Simulation summary

Formula	Space group	System	Theory	Result	lab value
sodium thorium iridium silicide (Na2Th2Ir5Si5)	P4/nmm, tetragonal	-	r2SCAN+rVV10	bulk modulus 68 GPa	-
yttrium nickel silicide (YNi6Si6)	P-4b2, tetragonal	-	r2SCAN meta-GGA	formation energy -0.7 eV per atom	-
Ba12Lu23AuO48	Pm	no spin	r2SCAN meta-GGA	formation energy -3.4 eV per atom	-
lithium mercury tin phosphide (LiHgSn2P2)	P-3m1, trigonal	-	r2SCAN meta-GGA	volume 23 Å³ per atom	-
BeGa2SiN4	Pc	-	HSE06 hybrid DFT	calculated band gap 5.1 eV	-
Sr7CuPd8F48	P-1	-	a learned potential, on a structure that the potential relaxed and DFT didn't	volume by a learned potential, on a structure that it relaxed and DFT didn't 14.06 Å³ per atom; formation energy by a learned potential, on a structure that it relaxed and DFT didn't -2.288 eV per atom; energy above rivals by a learned potential, on a structure that it relaxed and DFT didn't 35 meV per atom	-
AgPd3Hf4Ti8S24	P-31m, trigonal	-	r2SCAN meta-GGA	formation energy -1.4 eV per atom	-
AgHF2(11-21) surface	P-6m2, hexagonal	-	r2SCAN meta-GGA	surface energy 0.2 J/m²	-
CdZn3Sn4N8	P-4	-	r2SCAN meta-GGA	density 6.64 g/cm³; energy above competing phases 52 meV/atom; cohesive energy 3.57 eV/atom	-
Cu14Hg6In14BPS34	P1, triclinic	-	r2SCANh	formation energy -0.6 eV per atom	-
Sr8Hf2TiGe5O24	I41/amd, tetragonal	-	r2SCAN meta-GGA	bulk modulus 189 GPa	-
rhodium vanadium oxide (RhVO4)	I41md, tetragonal	-	r2SCAN meta-GGA	volume 10 Å³ per atom	-
zirconium zinc nitride (Zr2ZnN)	C2/m, monoclinic	(100) facet	DFT-LDA	surface energy 1.6 J/m²	-
CaMg3O4	Cmmm	-	r2SCAN meta-GGA	bulk modulus 149 GPa	-
Fe6RhPd3	C2/m	-	r2SCAN meta-GGA	magnetic moment 2.0 μB per atom	-
Ca3Cd(O2)4	P2, monoclinic	-	r2SCAN meta-GGA	calculated band gap 3.0 eV	-
tin tungsten oxide (SnWO4)	P21/c, monoclinic	-	r2SCAN meta-GGA	bulk modulus 58 GPa	SnWO4 (Pnna): bulk modulus = 73.6 GPa (synchrotron powder XRD in a diamond-anvil cell)
copper beryllium gallium selenide (CuBe2GaSe4)	I-4, tetragonal	-	DD-RSH-CAM with spin-orbit coupling	calculated excess of the least direct gap over the band gap by DD-RSH-CAM 0.00 eV	-
titanium tungsten oxide (Ti4W6O25)	Cmc21, orthorhombic	-	r2SCAN+U	formation energy -2.5 eV per atom	-
Ta2Os5GeB2(210) surface	P4/mbm, tetragonal	-	r2SCAN meta-GGA	surface energy 3.0 J/m²	-
Al3AsS3	Pmn21, orthorhombic	-	a search for surface states (r2SCAN+rVV10)	calculated part of the gap that surface states fill 0.01 eV; calculated reach of filled surface states into the gap 0.00 eV; calculated reach of empty surface states into the gap 0.01 eV	-
yttrium zirconium nitride (Y8ZrN11)	P4mm, tetragonal	-	r2SCAN meta-GGA	magnetic moment 0.0 μB per atom	-
KScHf3CN4	R3m, rhombohedral	-	r2SCAN meta-GGA	magnetic moment 0.0 μB per atom	-
titanium tin oxide (Ti3SnO8)	C2/m, monoclinic	-	r2SCAN meta-GGA	electron self-trapping energy 0.41 eV; depth of the self-trapped electron's level 1.18 eV; depth of the level of an electron self-trapped on Ti 1.18 eV	-